| Compound | Space group | experimental value | Method | Volume [Å³ per atom] |
|---|---|---|---|---|
| Cu₁₅Al₁₆RhTe₁₆S₁₆ | P1 | - | B3LYP | 24 |
| Na2IrN | Immm | - | r²SCAN | 18 |
| Sr₃GeSe₄ | I4̄3m | - | r2SCAN+rVV10 | 29 |
| ZnInGaSnN4 | P-421m | - | r²SCAN | 13 |
| Sm₂ZnNiO₆ | P2₁/c | - | r²SCAN | 11 |
| pyrochlore Sc2Si2O7 | Fd-3m | Sc2Si2O7 (C2/m): volume 11.47 Å³/atom (diffraction) | HSE06 | 9 |
| Mg₂ScO₂(BO₃) | P2/m | - | r²SCAN | 10 |
| Sr₁₅SiO₁₆ | R3m | - | r²SCAN | 17 |
| V₃(PO₄)₂ (vanadium(II) phosphate) | P2₁/c | - | HSE06 | 13 |
| Cu₁₇AlP₉ | I4̄m2 | - | r²SCAN | 14 |
| Pt₆B | C2/c | - | r²SCAN | 14 |
| BaNb2O6 | Pmma | BaNb2O6 (P21/c): volume 13.86 Å³/atom (diffraction) | HSE06 | 14 |
| Lu₁₆W₇ReO₄₇N | P1 | - | r2SCANh | 12 |
| InGa₂AlO₆ | P2₁/m | - | r²SCAN | 11 |
| Na₂Li₆Ti₁₂B₃₂I | R3̄m | - | r²SCAN | 11 |
| Ru2W3O12 | Cmm2 | - | r²SCAN | 12 |
| OsTaO₆ | Fm3̄m | - | r²SCAN | 14 |
| MnFe₄NSe₄ | P2/c | - | r²SCAN | 22 |
| Li₆Ir₇Te₁₄ | P3̄m1 | - | r2SCAN+D4 | 22 |
| Li₂Cr₂O₇ (lithium dichromate) | P1̄ | - | r2SCAN+rVV10 | 13 |
| Pr₅Th₃N₈ | R3̄m | - | r²SCAN | 18 |
| Ca2La2AlSi3 | Imm2 | - | GGA-PBEsol | 25 |
| La₄CuAu₂As₈ | P2 | - | r²SCAN | 24 |
| Ni₃SbAs | Amm2 | - | r²SCAN | 14 |
| Hf₃SbN₃ | C2/m | - | r²SCAN | 17 |
| Zr₈Ni₉Si₇ | Cm | - | r²SCAN | 15 |
| Zn2Ti3O8 | P3m1 | - | HSE06 | 13 |
| Mn₈CoNi₃Al₄ | P4̄3m | - | r²SCAN | 13 |
| Dy6PtCl10 | P-1 | - | r2SCAN+rVV10 | 27 |
| NiAuGa₄ | P4/mmm | - | r²SCAN | 17 |
| Ag₂Hg₂In | P3̄m1 | - | r²SCAN | 21 |
| ScAg₂Al₅ | Pmma | - | r²SCAN | 17 |